DFT results

When Mn₂Co₃NiSi₂ (space group P4̄m2, tetragonal) is calculated with r2SCAN, the crystallographic density D_x is 7.48 g/cm³, the energy above the convex hull of competing phases is 1 meV atom⁻¹, the crystal binding energy relative to isolated atoms is 4.82 eV atom⁻¹ and the density of states at the Fermi energy is 0.19 per eV per atom.
When NaNiRuO₄ (space group Imma, orthorhombic) is calculated with r2SCAN+U, the total magnetic moment per atom is 0.14 Bohr magnetons per atom.
We ran r2SCAN on EuPt₂ (space group P6₃/mmc, hexagonal) and found that its largest atomic magnetic moment is 6.80 Bohr magnetons, its saturation magnetisation μ_0M_s is 1.38 T, its magnitude of the spin polarisation P at the Fermi energy is 66 % and its E(lowest non-FM order) − E(FM) is 28 meV per magnetic atom. Experiment gives EuPt2 (Fd-3m) an ordered moment of 7 μB (single crystal, for Eu, magnetization) and a net moment of 2.33 μB/atom (by magnetisation measurements, on a single crystal).
We ran LDA on Fe(OH)2 (space group P-3m1) (compare: mixture) and found that its LDA equilibrium volume is 7.29 Å3/atom, its LDA formation energy is -1.060 eV atom⁻¹ and its maximum local magnetic moment (LDA) is 3.35 Bohr magnetons. When it is measured, the formation enthalpy is -569 kJ/mol (298.15 K, precipitated). When Fe(OH)2 (Cmcm) is measured, the volume is 7.45 Å³/atom (diffraction).
We ran HSE06 on GeI₃ (space group R3̄, rhombohedral) and found that its calculated bandgap is 0.20 eV.
We ran HSE06+D3 on brucite Mg(OH)2 (space group P-3m1) and found that its calculated bandgap is 6.56 eV.
We ran rev-vdW-DF2 on TlLu2AsS2 (space group P-3m1) and found that its crystallographic density D_x is 7.93 g/cm³ and its energy above the convex hull of competing phases is 7 meV atom⁻¹.
We ran r2SCAN on Sr3LaP3 (space group Pm-3m) and found that its volume is 32.6 Å3/atom.
We ran r2SCAN on Ba₂BiF (space group Cmce, orthorhombic) and found that its total magnetic moment per atom is 0.00 Bohr magnetons per atom.
We ran HSE06, on the structure from r2SCAN+rVV10, of the electrons alone, at long wavelengths on NaBeP (space group P4/nmm, tetragonal) and found that its n_HSE06 is 2.569 and its birefringence at the HSE06 level is 0.279.
When VBrCl₂ (space group C2/m, monoclinic) is calculated with r2SCAN+U (remark: the magnetic order is undecided), the total magnetic moment per atom is 0.50 Bohr magnetons per atom.
We ran r2SCAN on CuN₂I (space group Pmn2₁, orthorhombic) and found that its total magnetic moment per atom is 0.00 Bohr magnetons per atom.
We ran r2SCAN+rVV10 on NiMn₂GeO₆ (space group R3, rhombohedral) and found that its volume is 9.7 Å3/atom.
We ran r2SCAN on double perovskite Dy₂CoTiO₆ and found that its ΔE_f is -3.24 eV atom⁻¹.
When ilmenite cadmium titanate (space group R3̄, rhombohedral) is calculated with HSE06, the calculated bandgap is 4.69 eV. In the lab, CdTiO3 (R-3) shows a band gap of 4.03 eV (film, 174.85 nm, UV-Vis transmission).
When sodium perrhenate (space group P4̄3m, cubic) is calculated with HSE06, the calculated bandgap is 5.78 eV.